formula & symmetry & theory & result & experiment \\
\hline
tetragonal ZnCdTe2 & #115 & PBEsol & density 5.805 g/cm³; mean distance to the nearest neighbour 2.685 Å; mean distance from Cd to its 4 nearest neighbours 2.795 Å; mean distance from Zn to its 4 nearest neighbours 2.648 Å & - \\
tetragonal hafnium titanate & #141 & r2SCAN & density 6.662 g/cm³; mean distance to the nearest neighbour 1.848 Å; lattice constant a 6.735 Å; lattice constant c 6.382 Å; mean distance from the Ti site to its 4 nearest neighbours 1.801 Å & HfTiO4 (Pbcn): density = 7.21 g/cm³ \\
PbSb2O6-type SrSb2O6 & P-31m & PBEsol & density 5.412 g/cm³; mean distance to the nearest neighbour 2.066 Å; lattice constant a 5.304 Å; lattice constant c 5.378 Å; mean distance from the Sr site to its 6 nearest neighbours 2.540 Å & a = 5.272, c = 5.366 Å (294 K, diffraction) \\
tetragonal NbZr2CN2 & #107 & PBEsol & density 7.497 g/cm³; mean distance to the nearest neighbour 2.229 Å; lattice constant a 3.203 Å; lattice constant c 13.61 Å; mean distance from the Nb site to its 6 nearest neighbours 2.256 Å & - \\
tetragonal MoPdSi2 & #123 & PBEsol & density 7.817 g/cm³; mean distance to the nearest neighbour 2.587 Å; lattice constant a 3.070 Å; lattice constant c 5.828 Å; mean distance from the Mo site to its 8 nearest neighbours 2.558 Å & - \\
trigonal Ca3Cd2Hg & #164 & PBEsol & density 5.716 g/cm³; mean distance to the nearest neighbour 3.227 Å; lattice constant a 5.306 Å; lattice constant c 6.501 Å; mean distance from Hg to its 8 nearest neighbours 3.237 Å; mean distance from Cd to its 8 nearest neighbours 3.257 Å & - \\
tetragonal Ga3N2As & #119 & PBEsol & density 5.938 g/cm³; mean distance to the nearest neighbour 2.067 Å; lattice constant a 3.464 Å; lattice constant c 14.55 Å; mean distance from the N site to its 4 nearest neighbours 2.012 Å & - \\
tetragonal Al3SbAs2 & #119 & PBEsol & density 3.911 g/cm³; mean distance to the nearest neighbour 2.509 Å; lattice constant a 4.138 Å; lattice constant c 17.49 Å; mean distance from the Sb site to its 4 nearest neighbours 2.624 Å & - \\
monoclinic LaNbS4 & #15 & r2SCAN & density 4.227 g/cm³; mean distance to the nearest neighbour 2.457 Å; lattice constant a 8.174 Å; lattice constant b 13.84 Å; lattice constant c 6.213 Å; β of the conventional cell 126.4 ° & - \\
cubic Sc3ZnC & #221 & PBEsol & density 3.969 g/cm³; mean distance to the nearest neighbour 2.416 Å; lattice constant a 4.461 Å; mean distance from the Zn site to its 12 nearest neighbours 3.155 Å & - \\
CuI & Cmcm & r2SCAN & density 6.265 g/cm³; mean distance to the nearest neighbour 2.693 Å; lattice constant a 3.809 Å; lattice constant b 13.72 Å; lattice constant c 3.862 Å; mean distance from the Cu site to its 7 nearest neighbours 2.810 Å & CuI (marshite, γ, sphalerite type, F-43m): density = 5.68 g/cm³ \\
EuGe2-type barium disilicide & - & PBEsol & density 4.381 g/cm³; mean distance to the nearest neighbour 2.696 Å; lattice constant a 4.036 Å; lattice constant c 5.200 Å; mean distance from the Ba site to its 6 nearest neighbours 3.268 Å & density = 4.26 g/cm³ (high-pressure form, EuGe2 type), a = 4.047, c = 5.33 Å (experimental value quoted from Evers) \\